Calculated properties

crystal, space group, case, method, remark, result, experiment
Cd2Zn3Se3TeS, Cm, -, DFT-PBEsol, -, heat of formation -0.58 eV/atom, -
La2Ru2GeSi, P4mm, at 4 GPa, HSEsol, -, cell volume per atom 20.2 Å3/atom, -
CaGaGeH, P3m1, -, DFT-PBEsol, -, cell volume per atom 16.9 Å3/atom, volume = 17.90 Å³/atom (diffraction)
Al4GaP4As, Imm2, -, AK13, -, electron effective mass 0.41 m_0, -
NaRuPb2O6, R3, -, DFT-HSE06, doubtful: it relaxed to a cell whose proportions differ from the given one's by over 8%, frequency of the lowest Γ-point optical mode (negative values denote imaginary frequencies) 81.89 cm-1, -
MoSi2-type Ti2Zn, I4/mmm, -, r2SCAN+SOC, -, cell volume per atom 16.1 Å3/atom, -
Cu2ZnSnS4, I-42m, -, B3PW91, -, calculated E_gap 1.53 eV, -
V4Pt, C2/m, -, BEEF-vdW, without LO-TO splitting, highest phonon wavenumber at q = 0 (without LO–TO splitting) 279 cm-1, -
GdZn2Al2, I4/mmm, -, DFT-HSE06, without LO-TO splitting, highest phonon wavenumber at q = 0 (without LO–TO splitting) 285 cm-1, -
CoCu4Sn, F-43m, -, PET-OMat-S (machine-learned potential), not the ground state, bulk modulus K 117 GPa, -
wurtzite BP, P63mc, -, SOGGA11-X, -, calculated E_gap 3.44 eV, "BP (F-43m): band gap = 2.2 eV (powder, optical spectroscopy)"
CaMg2P2O8, R-3, -, SevenNet-0 (machine-learned potential), -, G_VRH 38.44 GPa; E_Hill 96.58 GPa; C11 178.6 GPa; C12 77.39 GPa; C13 32.82 GPa; C33 59.96 GPa, -
Nb3Pd, P4/mmm, -, DFT-r2SCAN, -, heat of formation -0.11 eV/atom, -
Na2AgTlCl6, R3, -, DFT-PBEsol, -, cell volume per atom 24.7 Å3/atom, -
polonium(IV) oxide, Fm-3m, "biaxial ε∥ = +2%, (001) plane", DFT-PBEsol, -, frequency of the lowest Γ-point optical mode (negative values denote imaginary frequencies) 80.62 cm-1, -
Ca3SnF2, Cmcm, -, MS1, -, heat of formation -2.29 eV/atom, -